## SnSSe (Cc, #9)
PET-MAD-S 1.6 (machine-learned potential) results
volume: 29.9 Å³/atom

## ZrNbAs (I4/mmm, #139), fixed ZrNbSb cell
optB88-vdW results
density of states within about 0.2 eV of the Fermi level: 0.579 states/eV per atom

## In3AlP4 (P-4m2)
r2SCAN+D4+SOC results
calculated smallest direct gap: 1.600 eV
measured: In3AlP4 (alloy, P63mc): band gap = 2.05 eV (nanostructure, 300 K, cathodoluminescence)

## Mo₃S₅Se (R3, #146)
GFN1-xTB (tight binding) results
remark: doubtful: it relaxed to a cell whose proportions differ from the given one's by over 8%
lowest optical phonon at the zone centre (negative if imaginary): 81.56 cm⁻¹

## LiCdBi (F4̄3m, #216)
DFT (r2SCAN) results
volume: 26.8 Å³/atom

## Ba₂Au₃Si (Pmm2, #25)
hybrid DFT (HSE06) results
calculated band gap: 0.00 eV

## LaAu₂Zn₂ (I4/mmm, #139), +1.5% [001] uniaxial strain, lateral dimensions fixed
DFT-PBEsol results
density of states within about 0.2 eV of the Fermi level: 0.578 states/eV per atom
energy relative to the unstrained cell: 1.583 meV/atom
uniaxial stress, positive in tension: 1.763 GPa

## Ni₃S (Cmcm, #63), +1.5% biaxial strain parallel to (001)
PET-OMat-S (machine-learned potential) results
volume: 11.9 Å³/atom

## MgRuGa (Pmmm), +1.6% biaxial strain in the (100) plane
vdW-DF-C09 results
remark: without LO-TO splitting
highest zone-center phonon: 311 cm-1

## HfAgIn (P6₃/mmc, #194), fixed HfPdIn cell
hybrid DFT (HSE06) results
density of states within about 0.2 eV of the Fermi level: 0.457 states/eV per atom

## Al₂SnO₅ (Cmcm, #63), fixed Al₂TiO₅ cell
rev-vdW-DF2 results
calculated smallest direct gap: 3.925 eV

## BaSrLuAsO₆ (F4̄3m, #216)
hybrid DFT (HSE06) results
calculated band gap: 5.25 eV

## CdPbSe₂ (C2/m, #12)
hybrid DFT (HSE06) results
calculated band gap: 0.71 eV

## AuMg5 (P-62m)
DFT (r2SCAN) results
remark: without LO-TO splitting
highest zone-center phonon: 302 cm-1

## bismuth antimonate (BiSbO₄) (Cmc2₁, #36)
MACE-MPA-0+D3(BJ) (machine-learned potential) results
formation energy: -1.62 eV/atom

## MgVFe4 (F-43m)
DFT-PBEsol results
remark: doubtful
calculated band gap: 0.00 eV

## Hg5S4Se (R3m)
DFT-PBEsol results
shear modulus (Hill average): 15.31 GPa
Young's modulus (Hill average): 42.22 GPa
elastic constant C11: 84.29 GPa
elastic constant C12: 47.45 GPa
elastic constant C13: 42.31 GPa
elastic constant C33: 90.96 GPa

## cadmium(II) oxide (CdO) (R3m, #160)
r2SCANh results
calculated smallest direct gap: 0.824 eV
measured: CdO (Fm-3m): smallest direct gap = 2.29 eV (polycrystal, Burstein-shifted, degenerate n-type, 0.9-1.6e20 electrons per cm3, photocurrent quantum-yield spectra)

## Si₅Ge₃Sn₂ (R3m, #160), P = 1 GPa
hybrid DFT (HSE06) results
remark: doubtful
calculated smallest direct gap: 0.261 eV

## La₂AlSi₂ (Immm, #71), fixed La₂InSi₂ cell
DFT (r2SCAN) results
resistivity at 300 K: 80.9 μΩ cm

## Rb3MoO3F3 (R3)
DFT (r2SCAN) results
calculated smallest direct gap: 4.430 eV

## MAX-phase niobium gallium carbide, +2.4% biaxial strain parallel to (112̄0)
DFT-PBEsol results
remark: without LO-TO splitting
highest zone-center phonon: 658 cm-1

## AgIn₃As₂Te₂ (P4̄m2, #115)
DFT (r2SCAN) results
bulk modulus: 49 GPa

## TaAgAl (P4/nmm, #129)
DFT (r2SCAN) results
formation energy: -0.06 eV/atom

## RbKCsRhH₆ (P3m1, #156)
DFT (r2SCAN) results
remark: without LO-TO splitting
highest zone-center phonon: 1820 cm-1

## CdSe (R3m), -2% uniaxial strain along [1-100]
DFT-PBEsol results
energy relative to the unstrained cell: 1.487 meV/atom
uniaxial stress, positive in tension: -0.825 GPa

## Re2SSe3 (P-3m1)
r2SCAN+rVV10 results
density of states within about 0.4 eV of the Fermi level: 0.624 states/eV per atom

## In4AlAs5 (R3m)
PET-OMAD-S (machine-learned potential) results
bulk modulus: 55 GPa

## Mo2GeSi3 (P4/mmm)
hybrid DFT (HSE06) results
lowest optical phonon at the zone centre (negative if imaginary): 171.8 cm⁻¹

## Zn5S3SeTe (Imm2)
DD-RSH-CAM results
calculated band gap: 2.43 eV

## BaMg₂SbBi (P3m1, #156)
hybrid DFT (HSE06) results
calculated smallest direct gap: 1.496 eV

## InGa₂AsSb₂ (Cm, #8)
DFT-PBEsol results
shear modulus (Hill average): 28.87 GPa
Young's modulus (Hill average): 73.14 GPa
Poisson's ratio (Hill average): 0.267
Vickers hardness (empirical estimate): 4.359 GPa
longitudinal speed of sound in a polycrystal: 4.026 km/s
transverse speed of sound in a polycrystal: 2.271 km/s